Calculated properties

compound  space group  case  functional  remark  result  experiment
trigonal HfVS2Se2  P-3m1, no. 164  on the lattice of HfTaS2Se2  DFT (LDA)  -  density of states within about 0.2 eV of the Fermi level 0.379 states/eV per atom; spin polarisation near the Fermi level 15.34 %; largest spin moment on one atom 0.761 μB  -
Fe$_{4}$ReV  F-43m, #216  -  DFT-r2SCAN  -  density of states within about 0.2 eV of the Fermi level 0.946 states/eV per atom; spin polarisation near the Fermi level -1.11 %; shear modulus (Hill average) 103.6 GPa; Young's modulus (Hill average) 260.4 GPa; elastic constant C11 307.6 GPa; elastic constant C12 114.1 GPa  -
NiNa$_{4}$O$_{4}$  C2/m, #12  -  r2SCAN+SOC  -  net moment 0.22 μB/atom  -
LuSeH  P-6m2  -  SCAN  -  median energy of the optical transitions 5.641 eV  -
MnLaSiN  P4/nmm, #129  -  DFT-r2SCAN  -  density of states within about 0.2 eV of the Fermi level 0.581 states/eV per atom; spin polarisation near the Fermi level -36.15 %; largest spin moment on one atom 2.472 μB  -
SnTe$_{2}$ (tin ditelluride)  P6$_{3}$mc, #186  -  RPA@r2SCAN  -  energy of formation -0.13 eV/atom  -
BiY$_{4}$Te$_{3}$  P2/c, #13  -  DFT-r2SCAN  -  density of states within about 0.4 eV of the Fermi level 0.504 states/eV per atom; energy relative to the I4/mmm order 1.721 meV/atom  -
LiVPb2O6  R3  -  AM05  doubtful: it includes the strain energy of another functional's geometry  energy of formation -1.71 eV/atom  -
Au$_{3}$YSi$_{2}$  P6/mmm, #191  -  DFT-r2SCAN  -  volume 18.7 Å³/atom  -
InNi$_{2}$Co  I-4m2, #119  -  SevenNet-l3i5 (machine-learned potential)  doubtful: it relaxed to a cell whose proportions differ from the given one's by over 8%  volume 13.0 Å³/atom  -
Rb2AgAuH6  I4/mmm  -  DFT-PBEsol  doubtful  mean electron mass 0.36 m_e  -
Sr$_{2}$CuO$_{3}$ (distrontium cuprate)  Immm, #71  -  DFT-PBEsol  -  volume 14.3 Å³/atom  volume 14.54 Å³/atom (diffraction)
1T-vanadium ditelluride  -  -  HSEsol  -  largest spin moment on one atom 1.792 μB  -
Fe$_{6}$MoTi$_{5}$  Immm, #71  -  SevenNet-l3i5 (machine-learned potential)  -  energy of formation -0.38 eV/atom  -
LiIn5S4Se4  P-42m  -  DFT-PBEsol  -  bulk modulus 29 GPa  -
La$_{2}$Na$_{2}$AsCl$_{5}$  I4/mmm, #139  -  GW (G₀W₀@HSE06)  -  calculated band gap 0.84 eV  -
Rh$_{2}$VMn  P4/mmm, #123  -  DFT-PBEsol  not the ground state  density of states within about 0.4 eV of the Fermi level 1.212 states/eV per atom; spin polarisation near the Fermi level 8.38 %; largest spin moment on one atom 3.104 μB  -
TlLu$_{3}$C  Pm-3m, #221  -  DFT-PBEsol  -  Poisson's ratio (Hill average) 0.171; longitudinal speed of sound in a polycrystal 4.140 km/s; transverse speed of sound in a polycrystal 2.608 km/s; elastic Debye temperature 310.2 K  -
Fr$_{9}$SbAs$_{2}$  Immm, #71  -  HISS  -  calculated smallest direct gap 0.761 eV  -
La$_{8}$P$_{3}$NS$_{3}$  R-3m, #166  +2% (10-10) biaxial strain, out-of-plane dimension fixed  DFT-PBEsol  -  density of states within about 0.4 eV of the Fermi level 0.620 states/eV per atom; energy relative to the unstrained cell 11.09 meV/atom; mean in-plane stress, positive in tension 3.211 GPa  -
ScAu6Zn  Cm  -  DFT-PBEsol  -  volume 17.0 Å³/atom  -
In2Zn5  R-3m  -  PET-OMAD-S (machine-learned potential)  -  lowest optical phonon at the zone centre (negative if imaginary) 35.67 cm⁻¹  -
Ba$_{5}$Sb$_{2}$OSe  P4/mmm, #123  -  DFT-PBEsol  -  calculated band gap 0.49 eV  -
CoFeB$_{2}$  Amm2, #38  -  DFT-r2SCAN  doubtful  density of states within about 0.2 eV of the Fermi level 0.429 states/eV per atom; mean Fermi velocity 2.178 10⁵ m/s; spin polarisation near the Fermi level 26.52 %; largest spin moment on one atom 1.313 μB  -